When sodium indium gallium hydride (Na₂InGaH₄) in Amm2 (uniaxial ε_[001] = +2.4%, ε_⊥ = 0) is calculated with GW (G0W0@r2SCAN), the calculated VBM–CBM gap is 1.95 eV.
When tetragonal zircon bismuth vanadium tetraoxide in I4₁/amd (+1.6% equibiaxial strain in (001)) is calculated with DFT-HSE06, the calculated VBM–CBM gap is 3.91 eV.
We ran DFT-HSE06 on tungsten ruthenium germanide (WRu₂Ge) in P4/mmm and found that its calculated VBM–CBM gap is 0.00 eV.
When the Mg-Rh-Cu-Sn compound MgRhCuSn in F-43m is calculated with DFT-PBEsol, the calculated VBM–CBM gap is 0.00 eV.
When the Co-Pt compound Co₄Pt in I4/m is calculated with PBEsol+SOC, the calculated VBM–CBM gap is 0.00 eV.
When the Mn-Al-Pb compound MnAlPb in Pnma is calculated with DFT-HSE06, the calculated VBM–CBM gap is 0.00 eV.
We ran DFT-HSE06 on YPdGe2 in R-3m and found that its calculated VBM–CBM gap is 0.00 eV.
When AlGaS₂Se in Cm (+1% equibiaxial strain in (100)) is calculated with r2SCAN+D3(BJ)-ATM, the calculated VBM–CBM gap is 2.35 eV.
When InAlSb2 in R3m is calculated with TASK, the calculated VBM–CBM gap is 1.38 eV.
When GeSi₄ in I-4m2 (under 1.5 GPa pressure) is calculated with evGW@r2SCAN, the calculated VBM–CBM gap is 1.11 eV. Experimentally, Si0.8Ge0.2 (alloy, amorphous) has an optical gap of 1.62 eV (film, hydrogenated (a-Si1-xGex:H), glow discharge).
We ran HSE06+D3(BJ) on HfZrPtSe6 in P3m1 (remark: doubtful: the gap is so narrow that the bands may be crossed or inverted) and found that its calculated VBM–CBM gap is 0.14 eV.
We ran HSE12 on ScZrGa in I4mm (on the lattice of ScZrAl) and found that its calculated VBM–CBM gap is 0.00 eV.
We ran DFT-HSE06 on B2PSb in R3m (+1% uniaxial strain along [11-20]) and found that its calculated VBM–CBM gap is 0.80 eV.
We ran DFT-HSE06 on strontium tungsten oxide (SrW₂O₆) in C2/m (-1.5% equibiaxial strain in (001)) and found that its calculated VBM–CBM gap is 2.55 eV.
When 3R-gallium monoselenide (ε_[1-100] = -1%, uniaxial) is calculated with rVV10, the calculated VBM–CBM gap is 0.38 eV. In the lab, unstrained GaSe (R3m) shows a band gap of 2.0 eV.
We ran DFT-r2SCAN on Ti2GaP in R-3m and found that its calculated VBM–CBM gap is 0.00 eV.
When the V-Cr-Pt compound VCrPt₄ in Pmmm (ε_[010] = -3%, uniaxial) is calculated with DFT-HSE06, the calculated VBM–CBM gap is 0.00 eV.
We ran DD-RSH-CAM on SrCdOSe in P63mc and found that its calculated VBM–CBM gap is 3.21 eV.
We ran SCAN on the Y-Cu-Al compound YCu₃Al₂ in Cmmm and found that its calculated VBM–CBM gap is 0.00 eV.
We ran r2SCAN+D3(BJ) on SiGe₃N₄O₂ in P1 and found that its calculated VBM–CBM gap is 3.91 eV.
When scandium aluminum nitride (ScAlN₂) in P4/mmm is calculated with SCAN, the calculated VBM–CBM gap is 1.12 eV.
When tin platinum sulfide (SnPtS₄) in P-3m1 (ε_[1-100] = +4.5%, uniaxial) is calculated with optB88-vdW, the calculated VBM–CBM gap is 0.44 eV.
We ran DFT-HSE06 on lanthanum tantalum germanide (LaTaGe) in P4/nmm and found that its calculated VBM–CBM gap is 0.00 eV.
When the Sr-Pb-Bi compound SrPb₂Bi in P4/mmm is calculated with DFT-HSE06, the calculated VBM–CBM gap is 0.00 eV.